DFT results

## ZrGe [Cmcm]
r2SCAN meta-GGA results
mean atomic volume: 18.8 Å^3/atom

## tetragonal Ag1 Li1 Zr4 [#123]
GAM results
mean atomic volume: 21.5 Å^3/atom

## NbB3 [R-3m]
optB88-vdW results
mean atomic volume: 10.0 Å^3/atom

## orthorhombic Fe1 Mn4 Ni3 [#42]
DFT (PBEsol) results
remark: doubtful
mean atomic volume: 10.3 Å^3/atom

## KNaAl2Si2 [P4mm]
DFT (PBEsol) results
mean atomic volume: 22.8 Å^3/atom

## cubic As1 Cs1 Na2 [#225]
HSE06 hybrid DFT results
mean atomic volume: 28.8 Å^3/atom

## Ag6SbAsO8 [P23]
MACE-MPA-0 (machine-learned potential) results
mean atomic volume: 15.7 Å^3/atom

## SrZrSi2O7 [Cmcm]
r2SCAN meta-GGA results
mean atomic volume: 13.1 Å^3/atom
measured: SrZrSi2O7 (P21/c): volume 13.28 Å³/atom (295 K, diffraction)

## triclinic Au2 Ge1 Hg1 S1 Se2 Te1 [#1]
r2SCAN meta-GGA results
remark: doubtful: it relaxed to a cell whose proportions differ from the given one's by over 8%
mean atomic volume: 27.1 Å^3/atom

## monoclinic Cd1 S2 Se1 Zn2 [#9]
HSE12 results
mean atomic volume: 22.6 Å^3/atom

## monoclinic Al2 As1 Bi3 Ga1 In1 [#6]
HSE06 hybrid DFT results
mean atomic volume: 31.0 Å^3/atom

## monoclinic Ag3 Bi1 Te4 [#12]
r2SCAN meta-GGA results
mean atomic volume: 27.9 Å^3/atom

## trigonal ordered Mg0.5Zn0.5S0.25Se0.75 [#156]
rVV10 results
mean atomic volume: 24.5 Å^3/atom

## tetragonal Au2 Ti5 V1 [#115]
r2SCAN+D3(BJ)-ATM results
mean atomic volume: 15.8 Å^3/atom

## tetragonal Ga1 K1 S4 Sn1 [#82], biaxially strained by -0.75% in the (001) plane
TM results
mean atomic volume: 26.6 Å^3/atom

## monoclinic ordered Zn0.25Cd0.75Te0.75S0.25 [#8]
PET-MAD-S 1.6 (machine-learned potential) results
mean atomic volume: 30.7 Å^3/atom

## CaNb2O6 [C2/m], -1% biaxial strain in the (001) plane
r2SCAN meta-GGA results
mean atomic volume: 13.6 Å^3/atom
measured: unstrained CaNb2O6 (Pbcn): volume 12.41 Å³/atom (diffraction)

## monoclinic Hg2 Mg1 Se2 Te1 [#8]
r2SCAN meta-GGA results
mean atomic volume: 30.4 Å^3/atom

## hexagonal B1 C1 Na1 [#187]
PET-OMAD-S (machine-learned potential) results
mean atomic volume: 9.5 Å^3/atom

## tetragonal ordered InAs0.4Sb0.6 [#119]
DFT-LDA results
mean atomic volume: 31.2 Å^3/atom

## monoclinic As3 Ba3 In2 P1 [#5], pressure: 1 GPa
HSE06 hybrid DFT results
mean atomic volume: 31.2 Å^3/atom

## trigonal ordered AlAs0.5Sb0.5 [#156], biaxially strained by -3.6% in the (10-10) plane
DFT-LDA results
mean atomic volume: 24.1 Å^3/atom

## M'-gadolinium orthotantalate, biaxially strained by +2% in the (001) plane
HSE06 hybrid DFT results
mean atomic volume: 13.0 Å^3/atom
measured: unstrained GdTaO4 (P2/c): volume 12.61 Å³/atom (diffraction)

## Ca2AuCuP2 [P-6m2], +1% biaxial strain in the (10-10) plane
SevenNet-0 (machine-learned potential) results
mean atomic volume: 20.1 Å^3/atom